compound  symmetry  system  method  remark  result  experimental value
Rb2CdSnCl6  R-3  -  SevenNet-l3i5 (machine-learned potential)  -  ΔEf -1.48 eV/atom  -
Ta3Al(010) surface  Cmcm  9.5 Å thick film  r²SCAN  -  γ_surf 2.73 J/m^2  -
Au2Ag3(010) surface  Immm  8.2 Å thick film  EAM (force field)  -  γ_surf 1.01 J/m^2  -
AgGaTe2  R3m  (11-20) surface, 4.4 Å film  HSE06  doubtful: it includes the strain energy of another functional's geometry  γ_surf 0.08 J/m^2  -
alpha-PbO2-type SnO2  Pbcn  iridium-for-tin substitution, site fraction 1/8  DD-RSH-CAM  doubtful  computed largest energy gap near the Fermi level 3.402 eV  SnO2 (Pbcn): band gap = 3.74 eV (film, optical transmission)
CrFe2Al  P4/mmm  -  PBEsol  -  magnetic moment per atom 0.00 Bohr magnetons per atom  CrFe2Al (L21, Fm-3m): saturation moment per atom = 0.417 μB (4.2 K)
SrPd6Si4  P-6m2  neutral O interstitial, 33-atom cell  PBEsol  -  average DOS within approximately ±0.4 eV of the Fermi level 0.368 states/eV per atom  -
CdHg2STe2(100) surface  Cmc21  13.3 Å thick film  PBEsol  -  valence band maximum below the vacuum level 5.28 eV  -
V8Au  I4/mmm  (100) surface, 4.4 Å film  r²SCAN  -  γ_surf 3.04 J/m^2  -
LiAgCl2  I-42d  neutral lithium antisite on the silver site, 32-atom cell, chemical potentials of the pure elements  MS1  doubtful: it includes the strain energy of another functional's geometry  ΔEf -3.04 eV  -
SrIn5  P6/mmm  neutral strontium antisite on the indium site (14-fold site), 36-atom supercell, Sr-rich conditions  SevenNet-l3i5 (machine-learned potential)  -  ΔEf -1.30 eV  -
CoCu5Al  I4mm  -  EAM (force field)  -  Voigt–Reuss–Hill shear modulus 35.01 GPa; Young's modulus E in the Hill approximation 94.44 GPa; C11 160.3 GPa; C12 47.83 GPa; C13 94.84 GPa; C33 153.5 GPa  -
Ag12Zn3Ga  P4/mmm  -  HSE12s  -  average DOS within approximately ±0.4 eV of the Fermi level 0.250 states/eV per atom  -
RbKAuP  P21/m  -  HSE06  -  computed largest energy gap near the Fermi level 1.497 eV; computed E_LUMO − E_HOMO 1.497 eV  -
La2MnIr4As3  C222  Pb substituting for As (4-fold site), 1 in 9  r²SCAN  not the ground state  average DOS within approximately ±0.4 eV of the Fermi level 0.502 states/eV per atom; spin polarization near EF -9.78 %; total spin moment per cell 12.62 μB; largest on-site spin moment 4.004 μB  -
TaMo2  I4/mmm  -  r²SCAN  -  lattice parameter a 3.189 angstrom; cell parameter along the c axis 9.625 angstrom  -
Nb2TiVO8(010) surface  Cmmm  10.0 Å thick film  r2SCAN+D3(BJ)-ATM  doubtful: the cells may differ in a second way, such as a distortion that only some of them made, so their differences needn't come from the stated change  WF 4.76 eV  -
HfWC  P31m  niobium-for-tungsten substitution, dopant: Nb, 16.7%  BEEF-vdW  -  average DOS within approximately ±0.4 eV of the Fermi level 0.520 states/eV per atom  -
Ba4SrZn5  P4/mmm  (101) surface, 11.6 Å film  MS1  doubtful: it includes the strain energy of another functional's geometry  γ_surf 0.60 J/m^2  -
Rb2InBiI6  Fm-3m  -  r²SCAN  -  volume per atom 49.3 Å³/atom  -
hexagonal GeSb4Te7  P-3m1  scandium-for-antimony substitution (site 1 of 2), site fraction 1/12  r2SCAN+rVV10  -  computed largest energy gap near the Fermi level 0.518 eV; computed E_LUMO − E_HOMO 0.518 eV  GeSb4Te7 (amorphous): optical gap = 0.5 eV (film, optical transmission)
Y2Au3Ga4Al  C222  zirconium-for-yttrium substitution, site fraction 1/6  optB88-vdW  -  average DOS within approximately ±0.4 eV of the Fermi level 0.367 states/eV per atom  -
PbSiGe6  I-4  -  revTPSS  doubtful: it includes the strain energy of another functional's geometry  E_mix (ref. SiGe3 and PbGe3, both I-42d) 24.76 meV atom⁻¹  -
HfGaAl2  I4/mmm  neutral gallium antisite on the aluminum site, 36-atom cell, chemical potentials of the pure elements  r2SCAN+D3(BJ)-ATM  -  ΔEf 0.00 eV  -